First-principles data

When Pb6Se4S (C2) is calculated with hybrid DFT (HSE06), the theoretical band gap is 0.00 eV. We ran HISS on Ba2Au (Amm2) and found that its theoretical band gap is 0.00 eV. When unstrained Au (Fm-3m) is measured, the band gap is 0 eV (a metal, no gap). When fcc gold (+3% (111) biaxial strain, out-of-plane dimension fixed) is calculated with hybrid DFT (HSE06), the theoretical band gap is 0.00 eV. When Ba2Bi2O2Se3 (#12) is calculated with hybrid DFT (HSE06), the theoretical band gap is 1.94 eV. When LiTeF6 (#225) is calculated with HSEsol, the theoretical band gap is 0.00 eV. When ZrHf2Se4Te2 (#156) is calculated with HSE06+D3(BJ), the theoretical band gap is 0.00 eV. We ran hybrid DFT (HSE06) on Rh4Sn3Pb5 (#215) (uniaxial [110] strain of +1.2%) and found that its theoretical band gap is 0.00 eV. We ran hybrid DFT (HSE06) on RbKMg2Sb2 (P4mm) and found that its theoretical band gap is 1.75 eV. When TaWS2Se2 (#156) is calculated with HSE06+D3(BJ), the theoretical band gap is 0.00 eV. We ran DFT (PBEsol) on ordered In0.5Al1.5NAs (#156) (biaxial ε_∥ = +0.5%, (11-20) plane) and found that its theoretical band gap is 0.00 eV. We ran HISS on InPS3Se (#1) (uniaxial [001] strain of -1.5%) and found that its theoretical band gap is 3.60 eV. When ordered Cd0.2Hg0.6Zn0.2S (#44) (2 GPa) is calculated with DFT (PBEsol), the theoretical band gap is 0.15 eV. We ran hybrid DFT (HSE06) on MgLa2HfO6 (R-3) (on the lattice of MgLa2GeO6) and found that its theoretical band gap is 6.41 eV. We ran mBEEF on Mg3Pt3Ge (#166) (lattice parameters set to Mg3Rh3Ge values) and found that its theoretical band gap is 0.00 eV. We ran hybrid DFT (HSE06) on Si4GeSn3 (Cm) (-3% uniaxial strain along [100], other dimensions held) (remark: doubtful: the step to a band edge, which was taken from another method's bands, may not hold here) and found that its theoretical band gap is 0.31 eV. When Hf2TaSe4Te2 (P3m1) (+0.5% uniaxial strain along [1-100]) is calculated with r²SCAN+D3(BJ)-ATM, the theoretical band gap is 0.00 eV. We ran DFT (PBEsol) on Ga4BSb5 (Imm2) (remark: doubtful: the gap is so narrow that the bands may be crossed or inverted) and found that its theoretical band gap is 0.03 eV. In experiments on unstrained GeO2 (hexagonal, quartz type, P3121), the band gap is 6.6 eV. When α-quartz germanium dioxide (#152) (+3% (0001) biaxial strain, out-of-plane dimension fixed) is calculated with hybrid DFT (HSE06), the theoretical band gap is 5.33 eV. We ran hybrid DFT (HSE06) on IrNiIn4 (#123) and found that its theoretical band gap is 0.00 eV. When unstrained CuInS2 (I-42d) is measured, the band gap is 1.5 eV (optical absorption and thermoreflectance). We ran DFT (r2SCAN) on chalcopyrite CuInS2 (I-42d) (+3% biaxial strain in the (001) plane, other dimensions held) and found that its theoretical band gap is 0.15 eV. When ScPtGa (#187) is calculated with HSEsol+SOC, the theoretical band gap is 0.00 eV. When Ti2TaAu (Ama2) is calculated with hybrid DFT (HSE06), the theoretical band gap is 0.00 eV. We ran PBE0 on 3R-molybdenum disulfide (#160) (uniaxial [1-100] strain of +1%) and found that its theoretical band gap is 2.19 eV. We ran PBE0 on MgBeCd4Se2Te4 (#5) (uniaxial [010] strain of +1%) and found that its theoretical band gap is 2.35 eV.